First-principles data

At the DFT-LDA level, V3B2 in P4/mbm shows a net magnetic moment μ of 0.0 μ_B/atom.
At the r2SCAN+rVV10 level, Cs2AuBr5 in I4mm shows a net magnetic moment μ of 0.0 μ_B/atom.
At the r2SCAN meta-GGA level, Be35MnSe36 in Cm shows a net magnetic moment μ of 0.0 μ_B/atom.
At the r2SCAN meta-GGA level, Zr2CoCuGe2 in P3m1 shows a net magnetic moment μ of 0.0 μ_B/atom.
According to r2SCANh, Ba2Ge2Se5 in Pnma has a net magnetic moment μ of 0.0 μ_B/atom.
At the r2SCAN+rVV10 level, BiGeTe3 in P-31m shows a net magnetic moment μ of 0.0 μ_B/atom.
At the r2SCAN meta-GGA level, Os3Ir in Fm-3m shows a net magnetic moment μ of 0.1 μ_B/atom.
At the HSE06 hybrid DFT level, Sr4CaO5 in R-3m shows a net magnetic moment μ of 0.0 μ_B/atom.
According to r2SCAN meta-GGA, In31SnN32 in Pm-3m has a net magnetic moment μ of 0.0 μ_B/atom.
Measurements on Sr2CrReO6 (Fm-3m) find a saturation moment per atom of 0.129 μB (film, magnetometry). According to r2SCAN meta-GGA, cubic double perovskite strontium chromium rhenium oxide has a net magnetic moment μ of 0.1 μ_B/atom.
At the r2SCAN meta-GGA level, Ag2BeSnSe4 in I-42m shows a net magnetic moment μ of 0.0 μ_B/atom.
According to rev-vdW-DF2, half-Heusler lanthanum platinum bismuthide in F-43m has a net magnetic moment μ of 0.0 μ_B/atom.
According to r2SCAN+rVV10, Li9Mg3Zn2 in Immm has a net magnetic moment μ of 0.0 μ_B/atom.
At the r2SCAN+rVV10 level, cubic Pb2MgTeO6 shows a net magnetic moment μ of 0.0 μ_B/atom.
At the r2SCAN meta-GGA level, La3Nb2N6 in I4/mmm shows a net magnetic moment μ of 0.0 μ_B/atom.
At the r2SCAN meta-GGA level, Bi7InSb8O32 in C2 shows a net magnetic moment μ of 0.0 μ_B/atom.